Compound, Space group, System, Theory, Remark, Volume [Å³ per atom], expt.
InO2Ti4Zn, P-6m2, (10-10) in-plane biaxial strain of +1.2%, PBEsol, -, 13.5, -
ottemannite ditin trisulfide, Pnma, -, r²SCAN+rVV10, -, 23.7, volume 23.34 Å³/atom (diffraction)
ZrV4Mo, F-43m, -, HSE06, -, 15.0, -
tricalcium diantimonide, P-3m1, -, PET-MAD-S 1.6 (machine-learned potential), doubtful: it relaxed to a cell whose proportions differ from the given one's by over 8%, 33.9, -
2Ha-tantalum(IV) selenide, -, -, rVV10, -, 23.1, volume 21.58 Å³/atom (diffraction)
GeHf2C3, P3m1, -, r²SCAN, -, 14.6, -
GeSn, F-43m, -, PBEsol, -, 28.6, -
pyrite-type cadmium peroxide, -, -, r²SCAN, -, 12.5, -
Mo3Ir, Pm-3n, at 7.5 GPa, LDA, -, 14.6, -
KYSSe, R3m, -, WC, -, 26.4, -
AlAs2Ga, C2/m, -, vdW-DF-C09, -, 24.1, -
LaPdCuZn, R3m, -2.4% biaxial strain in the (11-20) plane, r²SCAN+D3(BJ)-ATM+SOC, -, 19.2, -
GeSc3, Pm-3m, -, PBEsol, -, 19.7, -
Cu2GaInSe4, I-4, -, LDA, -, 22.1, -
BaGa2GeMn, P4/mmm, (100) in-plane biaxial strain of +2.4%, r²SCAN, -, 21.7, -
Ga2S2Se, Imm2, -, BEEF-vdW, -, 24.0, -